Mg₂Ga₂S₂Se₃, two-dimensional (2D) nanosheet / HISS / electron affinity (EA): 3.54 eV
monoclinic MgMn₂Cl₆ in C2/m, two-dimensional (2D) nanosheet, 2-layer slab / rVV10 (remark: not the ground state) / electron affinity (EA): 4.76 eV
rhombohedral BaHfP₂(112̄0) slab in R3̄m, 7.8-Å-thick slab / mTASK / electron affinity (EA): 1.86 eV
SrScCuSSe2 in Cmcm, (110) surface, 3.7 Å film / PBEsol / electron affinity (EA): 3.81 eV
tetragonal SnSe(110) slab in I4/mmm, 12.1-Å-thick slab / r²SCAN / electron affinity (EA): 4.09 eV [experiment: SnSe (orthorhombic (GeS-type, Pnma)): electron affinity 4.03 eV ((100) face, photoemission plus optical absorption)]
tetragonal ZnHfN₂(110) slab in I4̄2d, 8.3-Å-thick slab / r²SCAN / electron affinity (EA): 2.52 eV
monoclinic PtS₂Cl₂ in C2/m, two-dimensional (2D) nanosheet, 3-layer slab / HISS / electron affinity (EA): 6.05 eV
rhombohedral Sn₂Se₃(0001) slab in R3̄c, 13.0-Å-thick slab / HSE06 (remark: doubtful: this k-mesh is coarse for a metal) / electron affinity (EA): 4.52 eV
hexagonal LiSrP(112̄0) slab in P6₃/mmc, 8.7-Å-thick slab / r²SCAN / electron affinity (EA): 2.03 eV
tetragonal LiBaBi(100) slab in P4/nmm, 14.9-Å-thick slab / WC / electron affinity (EA): 1.47 eV
Ag2HgSnS3Te in Cm, (010) surface, 12.3 Å film / HSE06 / electron affinity (EA): 4.80 eV
RhGaSe₃, neutral V(Rh) defect in a sheet, 20-atom simulation cell / HISS (remark: doubtful) / electron affinity (EA): 5.95 eV
monoclinic RbAg₃Te₂(110) slab in C2/m, 13.0-Å-thick slab / r²SCAN / electron affinity (EA): 3.04 eV
Cd4SnS4Se in R3m, (11-20) surface, 5.8 Å film / r²SCAN (remark: doubtful: the cell's symmetry or starting geometry may have kept it from a lower structure) / electron affinity (EA): 4.67 eV
orthorhombic Cu₂SiTe₃(100) slab in Imm2, 4.2-Å-thick slab / PBEsol / electron affinity (EA): 3.96 eV
CuNbO3 in P-1, (010) surface, 4.5 Å film / r²SCAN / electron affinity (EA): 4.28 eV
Al2CS in I-42d, (110) surface, 10.6 Å film / r²SCAN+D3(BJ) / electron affinity (EA): 3.62 eV
tetragonal K₂NiCl₄(100) slab in I4/mmm, 11.8-Å-thick slab / r²SCAN / electron affinity (EA): 4.87 eV
tetragonal FrLiMgTe₂(100) slab in I4̄m2, 11.5-Å-thick slab / PBEsol (remark: doubtful: the cells may differ in a second way, such as a distortion that only some of them made, so their differences needn't come from the stated change) / electron affinity (EA): 2.93 eV
orthorhombic TlCdBr₃(001) slab in Pnma, 7.6-Å-thick slab / r²SCAN / electron affinity (EA): 2.89 eV
SrCoGe2O6 in C2/c, (001) surface, 7.9 Å film / HSE06 / electron affinity (EA): 2.62 eV
cubic RuSeTe(001) slab in P2₁3, 12.3-Å-thick slab / HISS / electron affinity (EA): 3.96 eV
Sc2S2Te in Immm, (010) surface, 5.1 Å film / PBEsol / electron affinity (EA): 3.97 eV
double perovskite La₂NiRuO₆(010) slab, 8.5-Å-thick slab / r²SCAN+rVV10 / electron affinity (EA): 4.03 eV
CaMgS₂, slab model of the (001) surface, ≈8-Å-thick layer with the outermost Mg substituted by Mn, indices in the ordered crystal's lattice basis / PBEsol / electron affinity (EA): 3.24 eV
orthorhombic CuBiS₂(100) slab in Fdd2, 7.6-Å-thick slab / HSE06 / electron affinity (EA): 3.07 eV
Cs2ZrCl4Br2 in C2/m, (100) surface, 12.8 Å film / TM / electron affinity (EA): 2.77 eV
tetragonal Sn₂HgS₃(100) slab in I4/mmm, 8.1-Å-thick slab / HSE06 / electron affinity (EA): 3.33 eV
tetragonal CaB₂C₂(100) slab in I4/mcm, 10.7-Å-thick slab / HSE12 / electron affinity (EA): 3.48 eV
rhombohedral GaAl₄P₂As₃(112̄0) slab in R3m, 5.9-Å-thick slab / HSE06 / electron affinity (EA): 4.87 eV
rhombohedral NiGaO₃(001) slab in R3̄, 8.8-Å-thick slab / HSE06 / electron affinity (EA): 4.82 eV
monoclinic Ca₂Hf₃O₈(110) slab in C2/m, 5.5-Å-thick slab / r²SCAN / electron affinity (EA): 2.13 eV